rhombohedral germanium telluride, +1% biaxial strain in the (0001) plane / r2SCAN meta-GGA / lowest optical phonon at the zone centre (negative if imaginary): 96.41 cm⁻¹ / lattice thermal conductivity along the c axis at 300 K: 1.614 W/(m K) [experiment: unstrained GeTe (R3m): thermal conductivity = 1.75 W/(m K) (polycrystal, 295 K, less the electrons' part, laser flash)]
intermetallic V2Ni in #69, -1% biaxial strain in the (010) plane / DFT (PBEsol) / lowest optical phonon at the zone centre (negative if imaginary): 140.3 cm⁻¹
AsGa6P2Sb3 in #156, +3.6% uniaxial strain along [0001] / PET-MAD-S 1.6 (machine-learned potential) / lowest optical phonon at the zone centre (negative if imaginary): 34.39 cm⁻¹
C4Hf2NbSi in #156 / DFT (PBEsol) / lowest optical phonon at the zone centre (negative if imaginary): 49.77 cm⁻¹